First-principles data

rVV10 run on Re₂MoS₄Se₂ [P6̄m2, no. 187] finished: net magnetic moment μ = 0.03 μ_B/atom
DFT-PBEsol run on RbCrF₆ [R3̄, no. 148], (0001) in-plane biaxial strain of -2.4% finished: net magnetic moment μ = 0.12 μ_B/atom
revTPSS run on Co₃Ni [Pm3̄m, no. 221], at 1.5 GPa finished: net magnetic moment μ = 1.41 μ_B/atom
DFT-HSE06 run on L12 Ni₃Fe finished: net magnetic moment μ = 1.52 μ_B/atom; vs measured: saturation moment per atom = 1.183 μB (magnetic induction)
DFT-r2SCAN run on Ti4Co3Cu [Pmmm], +3% shear strain between [100] and [010] (remark: doubtful) finished: net magnetic moment μ = 0.22 μ_B/atom
DFT-HSE06 run on L12 PtNi₃ [Pm3̄m, no. 221], (001) in-plane biaxial strain of +1.5% finished: net magnetic moment μ = 0.72 μ_B/atom; vs measured: unstrained PtNi3 (Cu3Au type (L1_2), ordered, Pm-3m): saturation moment per atom = 0.38 μB (annealed, ordered; extrapolated to 0 K)
PBEsol+SOC run on Fe₄Ga₄SiGe [C2/m, no. 12] (remark: not the ground state) finished: net magnetic moment μ = 0.60 μ_B/atom
DFT-HSE06 run on MnO (manganese(II) oxide) [P4₂/mmc, no. 131] (remark: not the ground state) finished: net magnetic moment μ = 2.48 μ_B/atom
r2SCAN+SOC run on TiP (titanium phosphide) [P6̄m2, no. 187] finished: net magnetic moment μ = 0.42 μ_B/atom
mTASK run on Mg₃VO₄ [P2/c, no. 13] finished: net magnetic moment μ = 0.00 μ_B/atom
N12 run on Sr₂MnZnO₂Se₂ [Cm, no. 8] finished: net magnetic moment μ = 0.00 μ_B/atom
PBEsol+SOC run on CoPdAg2In [P3m1] finished: net magnetic moment μ = 0.38 μ_B/atom